{"compound": "Pb2MnTeO6", "space_group": "No. 225", "system": "at the lattice parameters of Ba2MnTeO6", "method": "HSE06", "theoretical electronic band gap [eV]": 2.55}
{"compound": "Ge3Sb2Se2Te4", "space_group": "R3m", "method": "rVV10", "average DOS within approximately ±0.4 eV of the Fermi level [states/eV per atom]": 0.273}
{"compound": "InGaAl2P4 (indium gallium aluminum phosphide)", "space_group": "No. 111", "system": "uniaxial strain ∥ [001]: +2.4%", "method": "PBEsol on HSE06 bands + spin-orbit coupling", "electron mobility (directional average, 300 K) [cm²/Vs]": 260.8, "μe along the stress axis at 300 K [cm²/Vs]": 310.7, "electron mobility μe at 300 K averaged over directions normal to the stress axis [cm²/Vs]": 235.8, "Tr(μh)/3 at T = 300 K [cm²/Vs]": 176.6, "hole mobility along the stress direction at 300 K [cm²/Vs]": 163.1, "μp (⊥ stress, avg., 300 K) [cm²/Vs]": 183.4}
{"compound": "α-quartz GeO2", "space_group": "P3121", "measured": "refractive index = 1.735 (quartz), size of the birefringence = 0.04 (hexagonal); GeO2 (P42/mnm): electronic permittivity = 4.1 (in the basal plane)", "method": "SG4", "lowest q = 0 optical phonon frequency ν_opt (minus sign if imaginary) [1/cm]": 117.5, "mean electronic dielectric constant ε∞": 3.113, "mean long-wavelength refractive index": 1.764, "signed birefringence (nε − nω)": 0.031}